Calculated properties

With revPBE, we obtain for monoclinic YSc$_{7}$N$_{8}$ (P2/m) a volume of 12.1 Å³ per atom.
With PBE+D3(BJ), we obtain for CdBiO2Cl (P21/m) (+1% uniaxial strain along [001]) a volume of 19.1 Å³ per atom. Measurements on unstrained CdBiO2Cl (P21/m) find a volume of 18.65 Å³/atom (293 K, diffraction).
With PBEsol, we obtain for tetragonal lanthanum oxyiodide (LaOI) (P4/nmm) (remark: without LO-TO splitting) a highest zone-center phonon frequency of 457 cm⁻¹.
Calculations on NaBaHfBiO6 (F-43m) with r2SCAN yield a volume of 14.2 Å³ per atom.
Calculations on monoclinic Hf$_{2}$Ti$_{3}$N$_{5}$ (C2/m) with PET-OMat-S (machine-learned potential) yield a volume of 10.6 Å³ per atom.
With MACE-MPA-0 (machine-learned potential), we obtain for tetragonal PbSn$_{4}$S$_{5}$ (I4/mmm) (+1% uniaxial strain along [001]) a volume of 25.7 Å³ per atom.
Calculations on rhombohedral Al$_{2}$AsSb (R3m) (+2% uniaxial strain along [11-20], other dimensions held) with PBEsol yield a lowest optical phonon at the zone centre (negative if imaginary) of 56.96 cm⁻¹.
Calculations on tetragonal Ga$_{2}$Al$_{3}$NAs$_{4}$ (I-4m2) with PBEsol yield a volume of 19.5 Å³ per atom.
With PBEsol, we obtain for trigonal CoZnO$_{2}$ (P3m1) a largest spin moment on one atom of 2.440 μB.
With PET-OMat-S (machine-learned potential), we obtain for BaSrTa2O6 (P4/mmm) a shear modulus (Hill average) of 74.27 GPa, a Young's modulus (Hill average) of 195.6 GPa, an elastic constant C11 of 342.5 GPa, an elastic constant C12 of 99.16 GPa, an elastic constant C13 of 93.35 GPa and an elastic constant C33 of 345.3 GPa.
With PBEsol, we obtain for trigonal Au$_{5}$PdSn$_{6}$ (P-3m1) a volume of 22.0 Å³ per atom.
Calculations on ScTl3C3 (P63/mmc) with PET-OMat-S (machine-learned potential) yield a formation energy of 1.05 eV per atom.